Computed values

Crystal & Symmetry & System & Functional & Remark & Result & experiment \\
\hline
antifluorite sodium selenide & Fm$\bar{3}$m, no. 225 & Sr replacing Na, 1 in every 32 substituted & WC & doubtful: a missing or small moment may come from starting with too little spin, or none & net spin moment of the cell 0.000 μB; largest spin moment on one atom 0.000 μB & - \\
NbWMo$_2$S$_8$ & P1, no. 1 & P replacing S (site 6 of 8), 1 in every 16 substituted & vdW-DF-C09 & - & density of states within about 0.4 eV of the Fermi level 0.297 states/eV per atom & - \\
Hf2S2SeTe & P3m1 & neutral Li interstitial, 24-atom cell, from the pure elements & rVV10 & - & formation energy -1.23 eV & - \\
rock-salt ZrN & Fm-3m & neutral C interstitial, 54-atom cell, Zr-rich & PBE & doubtful & formation energy 4.23 eV & - \\
InCl (indium(I) chloride) & Cmcm, no. 63 & (100) surface plane, 8.6 Å thick film & PBEsol & - & electron affinity 3.62 eV & - \\
HfTiTaN$_3$ & P3m1, no. 156 & (11$\bar{2}$0) surface plane, 6.1 Å thick film & r²SCAN & - & density of states within about 0.2 eV of the Fermi level 0.513 states/eV per atom & - \\
WMoO6 & Pm & - & PBE0@PBE & - & calculated smallest direct gap 4.568 eV & - \\
Mg$_4$Zn$_3$O$_7$ & C2/m, no. 12 & (001) surface plane, 13.4 Å thick film & r²SCAN & - & ionization potential 5.50 eV & - \\
Fe$_3$CoPdNi & Amm2, no. 38 & (010) surface plane, 5.3 Å thick film & r2SCAN+rVV10 & doubtful: it includes the strain energy of another functional's geometry & surface energy 2.52 J/m2 & - \\
Ti$_3$N$_2$ & R$\bar{3}$c, no. 167 & (0001) surface plane, 7.2 Å thick film & PBEsol & - & surface energy 3.18 J/m2 & - \\
MoSeTe & P63mc & sheet, 1 layer & r2SCAN+rVV10 & doubtful & electron affinity 4.30 eV & - \\
Ge3Si & P63mc & (10-10) surface, 3.4 Å film, hydrogen-capped & HSE06@PBE & - & calculated band gap 2.40 eV & - \\
Sb2Se3 & Pnma & - & HSE06 & - & calculated smallest direct gap 1.282 eV & smallest direct gap = 1.22 eV \\
InGa$_3$Al$_2$N$_6$ & P3m1, no. 156 & neutral Al vacancy (site 1 of 2), calculated in a cell of 36 atoms & PBE & doubtful: the moment doesn't fit the electron count, so bands are partly filled on this k-mesh & net spin moment of the cell 2.75 μB; largest spin moment on one atom 0.432 μB & - \\
CaAg & Cmcm, no. 63 & - & WC & doubtful: it includes the strain energy of another functional's geometry & formation energy -0.32 eV/atom & formation enthalpy = -0.29 eV per atom (by solution calorimetry) \\
spinel MgRh$_2$O$_4$ & - & Sb replacing Mg, 1 in every 4 substituted & LAK & - & calculated widest gap near the Fermi level 0.762 eV; calculated gap between filled and empty levels 0.000 eV & - \\
ZrTiNbN3 & Imm2 & - & PET-OMAD-S (machine-learned potential) & - & shear modulus (Hill average) 133.3 GPa; Young's modulus (Hill average) 342.0 GPa & - \\
AuGa & Pnma, no. 62 & Pt replacing Au, with 12.5% platinum & PBE & - & lattice constant a 6.167 Å; lattice constant b 3.662 Å; lattice constant c 6.446 Å; mean distance from the doped site to its 10 nearest neighbours 2.825 Å; change in volume per atom -1.777 % & - \\
Ti$_2$SnN$_3$Br & P4/mmm, no. 123 & neutral N vacancy (6-fold site), relative to the pure elements, supercell of 28 atoms & revPBE & doubtful: it includes the strain energy of another functional's geometry & formation energy 0.10 eV & - \\
ordered SrIn$_{0.5}$Al$_{3.5}$ & C222, no. 21 & Ba replacing Sr, with 16.7% barium & PBEsol & - & calculated gap between filled and empty levels 0.000 eV & - \\
ZrPtGe$_2$ & Pmn2$_1$, no. 31 & - & r²SCAN & - & density of states within about 0.4 eV of the Fermi level 0.347 states/eV per atom & - \\
alpha-bismuth & - & (0001) surface plane, 11.5 Å thick film & PBE & doubtful & density of states within about 0.2 eV of the Fermi level 0.094 states/eV per atom & - \\
GaAlO$_3$ & R3c, no. 161 & (11$\bar{2}$0) surface plane, 4.9 Å thick film & HSE06@PBE & - & calculated smallest direct gap 3.525 eV & GaAlO3 (alloy, R-3c): band gap = 6.45 eV (film, XPS energy-loss onset) \\
LuCoMnSi$_2$ & I$\bar{4}$m2, no. 119 & - & r2SCAN+rVV10 & - & magnetic moment 0.67 μB/atom & - \\